HSE predicts that LiAgIn2Se4 (I-4) ((100) plane strained biaxially by +1%) has a volume per atom of 27.5 Å³ per atom.
r²SCAN+D3(BJ) predicts that SnO (Pmn2_1) has a volume per atom of 19.2 Å³ per atom. In the lab, SnO (P4/nmm) shows a volume of 18.13 Å³/atom (296 K, diffraction).